Simulation summary

- CuPtZr2 (Amm2, No. 38): r²SCAN Pugh's ratio B/G 3.97, longitudinal sound velocity 4.50 km s⁻¹, transverse sound velocity 1.95 km s⁻¹, v_m 2.21 km s⁻¹, θ_Debye 249 K, κ_L,min 0.67 W m⁻¹ K⁻¹
- Rh3BaP2 (C2/m, No. 12): r²SCAN E_f -0.93 eV atom⁻¹
- Ni6B2As (Immm): r²SCAN density of states at the Fermi level 0.54 per eV per atom
- AlMg14Sb (Amm2, No. 38): r²SCAN mean Bader basin volume V_Bader of Mg 15.5 Å3, mean Bader basin volume V_Bader of Al 47.6 Å3, mean Bader basin volume V_Bader of Sb 46.8 Å3
- Yb2RuOsO6 (C2/m): r²SCAN net spin moment 0.40 μB/atom
- Ti2Ca5N6 (C2/c, No. 15): r²SCAN m_h* at 4° from [101] 2.0 m0, hole effective mass along [010] 3.5 m0, m_h* at 9° from [10−1] 9.1 m0
- lanthanum diantimonide (P21/c, No. 14): r²SCAN+rVV10 E_f -1.04 eV atom⁻¹; vs measured: LaSb2 (Cmce): formation enthalpy -276 kJ/mol (300 K, direct-reaction isoperibol calorimetry)
- Cs2GeB4S9 (C2, No. 5): r²SCAN+rVV10 electron effective mass m* 1.20 m0
- CrZrO4 (P1): r²SCAN+U shifted to the HSE06 gap calculated absorption onset relative to the band gap 0.10 eV, lowest photon energy with direct absorption coefficient α_dir ≥ 10 μm⁻¹ 2.67 eV, optical absorption coefficient for vertical transitions at a wavelength of 589 nm 0.00 per μm, theoretical maximum power conversion efficiency of a 0.5 μm thick solar cell from direct absorption 12.1 %
- RhRu6Ta5 (Immm, No. 71): r²SCAN single-crystal elastic constant C44 112 GPa, single-crystal elastic constant C55 138 GPa, single-crystal elastic constant C66 101 GPa
- WNb3Se8 (Cm, No. 8): r²SCAN+rVV10 density of states at the Fermi level 0.20 per eV per atom
- manganese(II) nitride (R-3c, No. 167): r²SCAN mean Bader basin volume V_Bader of Mn 10.6 Å3, mean Bader basin volume V_Bader of N 10.9 Å3
- Ni4Hf2ScGe2Si2 (Immm, No. 71): r²SCAN atomic volume 14.3 A^3/atom
- Ti3Hf2ScN6 (C2/m, No. 12): r²SCAN density of states at the Fermi level 0.36 per eV per atom
- VHfF6 (Fm-3m, No. 225): r²SCAN+U electron DOS mass m_de 1.3 m0, effective conduction band density of states (300 K) 3.5e+19 cm⁻³, energy distance to the next-lowest conduction band with the same spin orientation 0.00 eV, hole effective mass m_h* 15 m0, valence band DOS mass 18 m0, effective DOS N_v (T = 300 K) 1.9e+21 cm⁻³
- AlCoSm3S7 (P63, No. 173): r²SCAN absolute value of eQV_zz/h at the aluminum nucleus 0.669 MHz, highest Al NQR frequency 0.200 MHz
- SnMnAg2S4 (I-42m, No. 121): r²SCAN zz component of the Sn electric-field-gradient tensor in its principal axis system 1.78 ×10²¹ V/m², Sn-site field-gradient asymmetry parameter 0.05, zz component of the S electric-field-gradient tensor in its principal axis system 12.2 ×10²¹ V/m², S-site field-gradient asymmetry parameter 0.23, absolute value of eQV_zz/h at the sulfur nucleus 20.5 MHz, highest S NQR frequency 10.3 MHz
- GaCoY2C (P4/mmm, No. 123): r²SCAN maximum ρλ over the transport axes 28.7 ×10⁻¹⁶ Ω m²
- VSnSbO6 (P-31c, No. 163): r²SCAN+U 5s orbital population per Sb atom (occupied states) 0.7, VBM-referenced center of mass of the occupied Sb 5s partial DOS -9.59 eV, 5p orbital population per Sb atom (occupied states) 1.0, VBM-referenced center of mass of the occupied Sb 5p partial DOS -6.29 eV, 2p orbital population per O atom (occupied states) 5.0, VBM-referenced center of mass of the occupied O 2p partial DOS -4.14 eV
- Sn5Ga2Ca4 (P2/m, No. 10): r²SCAN bare conduction-electron plasma energy E_p 3.35 eV, lowest principal unscreened plasma frequency 3.06 eV, lowest-energy plasmon 12.23 eV, quasi-static Q_LSPR (−ε_1/ε_2) at 633 nm 0.01, solar energy absorption of an opaque layer 46 %, visible transmittance T_vis at a film thickness of 10 nm 23 %
- Zn4ScY3 (R-3m, No. 166): r²SCAN G 39.7 GPa, E 99.7 GPa, negative ratio of transverse to axial strain 0.26, crystal density 5.49 g cm⁻³, bulk modulus 68.4 GPa, universal anisotropy 0.52
- UFr2S4 (I4/mmm, No. 139): r²SCAN shifted to the HSE06 gap with spin–orbit coupling zero-frequency electronic refractive index 2.65, optical permittivity ε_opt 7.04, refractive index at a wavelength of 589 nm 2.64, double refraction at long wavelengths 0.345, birefringence at 589 nm 0.325, lowest photon energy with direct absorption coefficient α_dir ≥ 1 μm⁻¹ 1.02 eV
- CoFeLaAs2 (I-4m2, No. 119): r²SCAN with spin–orbit coupling anisotropy constant K 1.27 MJ/m³, magnetic anisotropy energy (MAE) 0.36 meV per magnetic atom
- (NH4)2PO3F·H2O (P21/c, No. 14): r²SCAN+rVV10 energy separation between the two highest valence bands 0.00 eV